DFT results

Task: estimate the PBEsol+D3 result for ordered InGaTe₁.₅S₁.₅ (Cm) (remark: doubtful: it includes the strain energy of another functional's geometry).
Answer: E_f -0.44 eV/atom

Task: estimate the DFT (r2SCAN) result for O₂Ti(B) (C2/m).
Answer: V/N 12.0 Å^3/atom
Measurements on TiO2 (P42/mnm) find a volume of 10.38 Å³/atom (diffraction).

Task: estimate the PBEsol+DMFT result for Mn2SeTe (Pmmn) (+1% biaxial strain in the (001) plane) (remark: not the ground state).
Answer: largest screened d-shell local moment in the paramagnetic phase 4.431 μ_B and largest instantaneous d-shell moment m_inst 4.476 μ_B

Q: What does DFT (r2SCAN) give for NbO₂ (C2/m)?
A: The V/N is 13.5 Å^3/atom.
In experiments on NbO2 (I41/a), the volume is 11.71 Å³/atom (diffraction).